Compound & Symmetry & System & expt. & Theory & Remark & Result \\
\hline
Cu$_{5}$Si (pentacopper silicide) & P$\bar{6}$2m & (10$\bar{1}$0) facet, 15.2 Å film & - & DFT-PBEsol & - & work function 4.58 eV \\
(001) Ta$_{6}$W$_{5}$Ru surface & Immm & 20.3 Å film & - & hybrid DFT (HSE06) & - & theoretical band gap 0.00 eV \\
chalcopyrite ZnGeSb$_{2}$ & I$\bar{4}$2d & Zn-site Cd, 1 in 8 & - & hybrid DFT (HSE06) & - & theoretical widest gap near the Fermi level 0.418 eV; theoretical gap between filled and empty levels 0.418 eV \\
(11$\bar{2}$0) YScAsTe surface & R3m & 4.0 Å film & - & r2SCAN+D3(BJ)-ATM & - & density of states within about 0.2 eV of the Fermi level 0.693 states/eV per atom \\
CsK2Cu3Sb2 & R-3m & neutral K interstitial, 32-atom cell & - & hybrid DFT (HSE06) & - & theoretical widest gap near the Fermi level 1.181 eV; theoretical gap between filled and empty levels 0.000 eV \\
(0001) Fe$_{3}$Pt surface & R$\bar{3}$m & 3.4 Å film & - & DFT (r2SCAN) & - & net moment 2.45 μB/atom \\
ThFe$_{2}$Si$_{2}$ & I4/mmm & - & a = 4.038, c = 9.82 Å (diffraction) & DFT-PBEsol & - & lattice constant a 4.001 Å; lattice constant c 9.514 Å; density 8.723 g/cm³; mean distance to the nearest neighbour 2.434 Å; shortest distance between two atoms 2.266 Å \\
VMoSi & - & (10$\bar{1}$0)-oriented slab, about 12 Å thick (on the ordered crystal's own axes), with Zr for the outermost V & - & hybrid DFT (HSE06) & - & density of states within about 0.2 eV of the Fermi level 0.379 states/eV per atom \\
Zr$_{8}$Al$_{2}$C$_{3}$N$_{3}$ & P$\bar{3}$m1 & - & - & vdW-DF-C09 & - & density of states within about 0.4 eV of the Fermi level 0.285 states/eV per atom \\
(10$\bar{1}$1) CoPd surface & R$\bar{3}$m & 9.1 Å film & bulk Pd0.5Co0.5 (alloy): band gap = 0 eV (metallic, no gap) & GAM & - & theoretical band gap 0.00 eV \\
MgCd$_{2}$S$_{2}$Se & Cm & - & - & hybrid DFT (HSE06) & - & theoretical widest gap near the Fermi level 2.436 eV; theoretical gap between filled and empty levels 2.436 eV \\
TiPt$_{4}$S$_{3}$Se$_{7}$ & P3m1 & neutral Se on the S site (site 3 of 3), 45-atom cell & - & GFN1-xTB (tight binding) & doubtful: the average over energy may be far from the value at the Fermi level itself, and can even change the other way & density of states within about 0.4 eV of the Fermi level 0.548 states/eV per atom \\